C6H2KN3O7 (P21/m): calculated and measured properties

Volume
- lab: 11.93 Å³/atom (295 K, diffraction)
- calculated, r²SCAN+rVV10: 11.09 Å³/atom